First-principles data

orthorhombic HfIrSi2 in Pmn2_1 was studied in PET-MAD-S 1.6 (machine-learned potential), where its mean atomic volume equals 15 Å^3/atom.

hexagonal TaNbP2 in P-6m2 (at 3 GPa) was studied in PET-OMat-S (machine-learned potential), where its mean atomic volume equals 16 Å^3/atom.

NaIn2 in I4/mmm was studied in r²SCAN, where its mean atomic volume equals 26 Å^3/atom.

Within PET-OMAD-S (machine-learned potential), hexagonal VWN2 in P-6m2 is found to have a mean atomic volume of 9 Å^3/atom.

As measured, CaMgSi (Pnma) has a volume of 22.93 Å³/atom (296 K, diffraction). orthorhombic CaMgSi in Pnma was studied in r²SCAN, where its mean atomic volume equals 23 Å^3/atom.

trigonal NbMoN2 in P-3m1 (P-3m1 order with 62% unlike pairs) was studied in PET-OMAD-S (machine-learned potential), where its mean atomic volume equals 10 Å^3/atom.

Within PET-OMat-S+D3(BJ) (machine-learned potential), HfZrO4 in P-4m2 (+2% uniaxial strain along [110]) is found to have a mean atomic volume of 11 Å^3/atom.

tetragonal Nb2MoO6 in P4_2/mnm (-0.75% uniaxial strain along [001]) was studied in PET-OMat-S (machine-learned potential) (remark: doubtful: it relaxed to a cell whose proportions differ from the given one's by over 8%), where its mean atomic volume equals 12 Å^3/atom.

As measured, ZnSnAs2 (I-42d) has a volume of 25.04 Å³/atom (diffraction). chalcopyrite ZnSnAs2 in I-42d was studied in PBE+D3(BJ), where its mean atomic volume equals 26 Å^3/atom.

In experiments on unstrained ZnO (P63mc), the volume is 11.90 Å³/atom (293 K, diffraction). body-centered tetragonal ZnO (-0.5% biaxial strain in the (001) plane) was studied in PW91, where its mean atomic volume equals 13 Å^3/atom.

Within GGA-PBEsol, hexagonal MnFeGe in P6_3/mmc is found to have a mean atomic volume of 12 Å^3/atom.

Within GGA-PBEsol, trigonal SnSi7C8 in P3m1 is found to have a mean atomic volume of 11 Å^3/atom.

cubic K2PbClF6 in Fm-3m was studied in r²SCAN, where its mean atomic volume equals 21 Å^3/atom.

Hg2CdTe3 in C2 (-1.2% biaxial strain in the (001) plane) was studied in PET-MAD-S 1.6 (machine-learned potential), where its mean atomic volume equals 33 Å^3/atom.

rock-salt HfC was studied in PET-OMat-S (machine-learned potential), where its mean atomic volume equals 13 Å^3/atom.

tetragonal Na2WF4Cl2 in P4/mmm was studied in GGA-PBE, where its mean atomic volume equals 22 Å^3/atom.

Within GGA-PBEsol, chalcopyrite ZnSiAs2 is found to have a mean atomic volume of 21 Å^3/atom.

trigonal Ti3Mo3Al2C4 in P-3m1 (at 4 GPa) was studied in r²SCAN, where its mean atomic volume equals 12 Å^3/atom.

cubic Sr6SnPbO2 in Fm-3m was studied in SevenNet-0 (machine-learned potential), where its mean atomic volume equals 28 Å^3/atom.

When unstrained ZrSiO4 (I41/a) is measured, the volume is 9.81 Å³/atom (diffraction). reidite (ZrSiO4) in I41/a (+1% biaxial strain in the (100) plane) was studied in PET-OMAD-S (machine-learned potential), where its mean atomic volume equals 10 Å^3/atom.

HfMoN2 in P-6m2 was studied in GGA-PBEsol, where its mean atomic volume equals 12 Å^3/atom.

monoclinic Ti7C2N5 in C2/m (C2/m order with 52% unlike pairs) was studied in GFN1-xTB (tight binding), where its mean atomic volume equals 9 Å^3/atom.

orthorhombic AgCu3Ni2Sn2 in Pmm2 (+1.5% uniaxial strain along [100]) was studied in GGA-PBEsol, where its mean atomic volume equals 14 Å^3/atom.

cubic Ba2AgSb in Fm-3m was studied in PET-OMat-S (machine-learned potential), where its mean atomic volume equals 37 Å^3/atom.